Formula & Space group & Case & Theory & Remark & Result & experiment \\
\hline
orthorhombic Ba$_4$SSe$_3$ & #65 & - & r2SCAN+rVV10 & - & V/N 35.2 Å³ per atom & - \\
rhombohedral HfTi$_4$C$_5$ & #166 & - & GFN1-xTB (tight binding) & - & V/N 10.2 Å³ per atom & - \\
cubic NbMnRuGa & #216 & - & TM & - & magnetic moment per atom 0.23 Bohr magnetons per atom & - \\
monoclinic La$_4$PdO$_7$ & #12 & -4.5% strain applied along the [100] axis & r2SCAN0 & - & calculated E$_g$ (direct) 3.336 eV & - \\
monoclinic Co$_3$NiAl$_2$ & #8 & - & MACE-MPA-0 (machine-learned potential) & - & formation energy -0.23 eV atom⁻¹ & - \\
tetragonal Ca$_2$NiLi$_3$Ga$_4$ & #115 & - & r2SCAN & - & formation energy -0.30 eV atom⁻¹ & - \\
BaMgAgGa & R3m & +2.4% uniaxial strain along [0001] & LDA & - & density of electronic states g(E) within roughly 0.2 eV on either side of the Fermi level 0.643 states/eV per atom; mean Fermi speed 3.708 10⁵ m/s & - \\
tetragonal CdZrN$_2$ & #141 & - & PET-OMat-S (machine-learned potential) & - & V/N 13.2 Å³ per atom & - \\
Zr5IrGa2 & I4/mmm & - & PBEsol & - & density of electronic states g(E) within roughly 0.2 eV on either side of the Fermi level 0.729 states/eV per atom; modulus of rigidity (Hill average) 47.35 GPa; polycrystalline Young's modulus (Hill) 126.7 GPa; elastic tensor component C$_{11}$ 206.1 GPa; elastic tensor component C$_{12}$ 97.64 GPa; elastic tensor component C$_{13}$ 105.7 GPa & - \\
monoclinic C$_{16}$F$_8$I$_2$ & #14 & at 8 GPa & r2SCAN+D3(BJ)-ATM & - & direction-averaged hole mass m$_h$ (harmonic mean) 1.565 m0 & - \\
K4CdAs2 & R-3m & - & BLYP+D3(BJ) & - & direction-averaged hole mass m$_h$ (harmonic mean) 1.884 m0; modulus of rigidity (Hill average) 8.29 GPa; polycrystalline Young's modulus (Hill) 21.73 GPa; elastic tensor component C$_{11}$ 33.65 GPa; elastic tensor component C$_{12}$ 11.57 GPa & - \\
Mg2V2O7 & P-1 & -3% biaxial strain in the (001) plane & HSE06 & doubtful & direction-averaged hole mass m$_h$ (harmonic mean) 3.879 m0 & - \\
trigonal ZnSnS & #156 & lattice fixed to that of HgSnS & MS2 & - & calculated band-gap energy 0.00 eV & - \\
cubic WS$_3$ & #221 & +1% strain applied along the [111] axis & TM & doubtful: the k-mesh, or the interpolation on it, may be too coarse & V/N 25.4 Å³ per atom & - \\
Zr3Bi2Sb & Cmcm & -3% uniaxial strain along [010] & PBEsol & doubtful & ΔE vs. the undeformed cell 12.43 meV per atom & - \\
BaSrYTaO6 & I-4 & - & r2SCAN & - & formation energy -3.50 eV atom⁻¹ & - \\
orthorhombic AgCu$_4$CoSn$_2$ & #25 & (010)-plane biaxial strain: +2% & r2SCAN & - & density of electronic states g(E) within roughly 0.2 eV on either side of the Fermi level 0.535 states/eV per atom; spin polarization P close to the Fermi level -51.27 %; largest local magnetic moment (spin contribution) 1.539 μ_B; ΔE vs. the undeformed cell 20.44 meV per atom; average in-plane stress (tensile positive) 4.341 GPa & - \\
open-framework Si (Si24) & Cmcm & +0.8% uniaxial strain along [001] & PBEsol & - & V/N 21.8 Å³ per atom & unstrained Si (Fd-3m): volume = 20.02 Å³/atom (298 K, diffraction) \\
tetragonal Hf$_5$TaAg$_2$ & #115 & -2.4% strain applied along the [001] axis & r2SCAN+SOC & - & density of electronic states g(E) within roughly 0.2 eV on either side of the Fermi level 0.900 states/eV per atom & - \\
monoclinic Hg$_2$Mg$_3$Se$_3$Te$_2$ & #8 & - & MACE-MPA-0 (machine-learned potential) & - & lowest zone-center optical phonon frequency (negative if imaginary) 26.31 1/cm & - \\
triclinic HgGaCl$_4$ & #2 & +1.2% strain applied along the [100] axis & r2SCAN+D3(BJ) & - & ΔE vs. the undeformed cell 0.146 meV per atom; uniaxial stress σ (positive in tension) 0.229 GPa & - \\
cubic K$_2$BiRuO$_6$ & #225 & - & r2SCAN-L & - & magnetic moment per atom 0.10 Bohr magnetons per atom & - \\
Pt2Mo-type VNi$_2$ & #71 & (001)-plane biaxial strain: +1.2% & HISS & - & calculated band-gap energy 0.00 eV & - \\
orthorhombic Hf$_2$ZrCrN$_4$ & #47 & - & optB86b-vdW & doubtful: it includes the strain energy of another functional's geometry & formation energy -1.62 eV atom⁻¹ & - \\